Simulation summary

We ran PBE on TiCo2As12 (C2/c) and found that its unit-cell parameter a is 17.79 Å, its b-axis length is 6.124 Å, its unit cell dimension c is 11.42 Å and its lattice angle β of the conventional cell is 116.8 °.

When Cd4PbSe5 (Imm2) ((010) in-plane biaxial strain of +0.75%) is calculated with PBE, the hole effective mass (harmonic mean over directions) is 2.040 m_0, the strain-induced change in total energy is 0.408 meV per atom and the mean in-plane normal stress in the tension-positive convention is 0.366 GPa.

We ran PBEsol on NbTaO5 (P2/m) (applied [010]–[100] shear of +1.12%) (remark: doubtful) and found that its hole effective mass (harmonic mean over directions) is 2.050 m_0.

When BaSrZrRuO6 (Pmmm) is calculated with MACE-MPA-0 (machine-learned potential), the lowest zone-centre optic mode frequency (negative when imaginary) is 31.83 cm⁻¹.

We ran CHGNet 0.3.0 (machine-learned potential) on LaCeO3 (P3m1) (+2.4% biaxial strain in the (0001) plane) and found that its mean atomic volume is 16.3 A^3/atom.

We ran MACE-MPA-0 (machine-learned potential) on TiNbO4 (P4/mmm) ([001] axis strained uniaxially by -0.8%) and found that its strain-induced change in total energy is 0.941 meV per atom and its longitudinal stress in uniaxial tension (+) or compression (−) is -3.682 GPa.

When Hg2STe (P3m1) ((0001) in-plane biaxial strain of +1%) is calculated with WC, the strain-induced change in total energy is 1.158 meV per atom and the mean in-plane normal stress in the tension-positive convention is 0.740 GPa.

When Sn3CdO4 (P4mm) (lattice fixed to that of MgSn3O4) is calculated with optB88-vdW, the computed bandgap energy is 0.56 eV.

We ran PBEsol on SiSn (I-4m2) and found that its mean atomic volume is 21.0 A^3/atom.

When AlBi2Pd3Cl2 (I-4m2) (at 1 GPa) is calculated with PBE+D3(BJ), the mean density of states in a window of roughly ±0.2 eV centred on E_F is 0.314 states/eV per atom.

We ran EAM (force field) on AlAg2Co (R-3m) and found that its Voigt–Reuss–Hill shear modulus is 44.59 GPa, its E_Hill is 120.4 GPa, its elastic stiffness c11 is 206.2 GPa, its elastic stiffness c12 is 105.5 GPa, its elastic stiffness c13 is 92.54 GPa and its elastic stiffness c33 is 212.3 GPa.

When Ru6ThLaB4 (P6/mmm) ((10-10) in-plane biaxial strain of -3%) is calculated with LDA, the mean density of states in a window of roughly ±0.4 eV centred on E_F is 0.714 states/eV per atom.

When AgInSe2 (R-3m) (+0.8% uniaxial strain along [1-100]) is calculated with PBEsol, the mean atomic volume is 21.7 A^3/atom. Experiment gives unstrained AgInSe2 (I-42d) a volume of 27.00 Å³/atom (diffraction).

We ran MACE-MPA-0 (machine-learned potential) on NbBa2BiO6 (P4/mmm) and found that its mean atomic volume is 16.4 A^3/atom.

We ran r²SCAN on Al8Cu3Ni2Co3 (Pmm2) (at 20 GPa) and found that its magnetization M is 0.08 Bohr magnetons per atom.

We ran PBE on CrNaLi2F6 (Fm-3m) and found that its computed bandgap energy is 2.41 eV.

We ran PBEsol on a 2D form of iron(II) selenide (FeSe) (ε_biax = +0.5% in plane) (remark: doubtful) and found that its lowest zone-centre optic mode frequency (negative when imaginary) is 147.8 cm⁻¹.

We ran PET-OMat-S (machine-learned potential) on CuCoAl2 (P4/mmm) and found that its Voigt–Reuss–Hill shear modulus is 66.29 GPa, its E_Hill is 171.8 GPa, its elastic stiffness c11 is 192.7 GPa, its elastic stiffness c12 is 115.9 GPa, its elastic stiffness c13 is 120.9 GPa and its elastic stiffness c33 is 164.1 GPa.

We ran SevenNet-l3i5 (machine-learned potential) on cubic CaTiO3 (Pm-3m) (started as Cmmm) and found that its formation energy from the elements is -3.08 eV per atom. Experiment gives CaTiO3 (Pnma) a formation enthalpy of -1660.6 kJ/mol (298 K).

When Sn4S3Se5 (Cm) is calculated with PET-OMAD-S+D3(BJ) (machine-learned potential), the Voigt–Reuss–Hill shear modulus is 22.11 GPa, the E_Hill is 56.50 GPa and the isotropic Poisson ratio (VRH) is 0.278.

We ran PW91 on InPdLi2 (F-43m) (remark: without LO-TO splitting) and found that its highest phonon wavenumber at q = 0 (without LO–TO splitting) is 379 cm⁻¹.

We ran LAK on SnSiO4 (P-3m1) and found that its mean atomic volume is 21.9 A^3/atom.

We ran PBE+D3(BJ) on O1-nickel dioxide (P-3m1) ((0001) in-plane biaxial strain of -0.5%) and found that its mean atomic volume is 10.0 A^3/atom.

We ran PBEsol on a 2D form of MoWS4 (uniaxially strained in-plane by +1%, normal to a shortest lattice vector) and found that its valence band maximum below the vacuum level is 5.84 eV.